Computed values

Crystal, Symmetry, Method, Result, expt.
F6SnZn, R-3, PBE0, average volume per atom 14.5 Å³ per atom, volume = 13.55 Å³/atom (diffraction)
AlCoCrS4, Imma, r2SCAN, average volume per atom 17.5 Å³ per atom, -
HfIrOsSn, F-43m, PBE, average volume per atom 17.4 Å³ per atom, -
B2CaFe2, I4/mmm, PBE, maximum local magnetic moment 0.84 Bohr magnetons; saturation magnetisation μ_0M_s 0.30 T; spin polarization ratio at the Fermi energy (absolute value) 43 %; energy of the lowest non-ferromagnetic order relative to the ferromagnetic state 7.4 meV per magnetic atom, -